PET-OMAD-S (machine-learned potential) gives LaSc2AlN4 in P2/m a cell volume per atom of 12.5 Å³/atom.
DFT-PBE predicts that monoclinic MnCoB8 in P2/m, monoclinic (-1.5% biaxial strain in the (001) plane) has a magnetic moment of 0.10 μB per atom.
vdW-DF-cx predicts that cubic CoPt in Pm-3m, cubic (remark: doubtful: it includes the strain energy of another functional's geometry) has a heat of formation of 0.11 eV atom⁻¹. When CoPt (P4/mmm) is measured, the formation enthalpy is -25 kJ/mol (thermochemical compilation).
SevenNet-0 (machine-learned potential) predicts that monoclinic Li2VInO4 in P2/m, monoclinic (remark: without LO-TO splitting) has a highest phonon wavenumber at q = 0 (without LO–TO splitting) of 507 1/cm.
DFT-r2SCAN gives NaMgF3 in Pnma (+2.25% biaxial strain in the (001) plane, other dimensions held) a lowest q = 0 optical phonon frequency ν_opt (minus sign if imaginary) of 89.85 1/cm, an average high-frequency dielectric constant of 1.890 and a static refractive index n(0) averaged over directions of 1.375. When unstrained NaMgF3 (orthorhombic perovskite (neighborite), Pnma) is measured, the refractive index is 1.364 (at 589 nm).
PET-MAD-S 1.6 (machine-learned potential) predicts that cubic Ta4Ge3C in P-43m, cubic has a heat of formation of 0.64 eV atom⁻¹.
DFT-PBE gives Hf2Ti3N5 in R-3m (+1% biaxial strain in the (0001) plane) a cell volume per atom of 10.6 Å³/atom.
DFT-PBEsol gives Cu3Mn in Pmmm (+3% biaxial strain in the (001) plane, other dimensions held) a DOS near E_F (about ±0.4 eV) of 0.596 states/eV per atom, a maximum site-projected spin moment of 3.480 μ_B and an average in-plane normal stress (+ tensile, − compressive) of 8.513 GPa.
PBE+D3 gives orthorhombic InGa2Al2Sb5 in Imm2, orthorhombic (remark: doubtful: the gap is so narrow that the bands may be crossed or inverted) a theoretical minimum direct energy gap of 0.113 eV.
MS2 predicts that GaAs (gallium(III) arsenide) has a cell volume per atom of 23.0 Å³/atom. When it is measured, the volume is 22.59 Å³/atom (diffraction).
DFT-PBEsol predicts that monoclinic LiAg7O4 in C2/m, monoclinic (+3% biaxial strain in the (100) plane) has a unit-cell parameter a of 6.056 angstrom, a unit-cell edge length b of 6.999 angstrom, a length of lattice vector c of 9.409 angstrom, a density of 6.879 g/cc, an average nearest-neighbor distance ⟨d_NN⟩ of 1.984 angstrom and a shortest Ag–X distance (X in the first shell) of 2.035 angstrom.
rev-vdW-DF2 predicts that hexagonal Ga2PCl in P-6m2, hexagonal has a heat of formation of -0.32 eV atom⁻¹.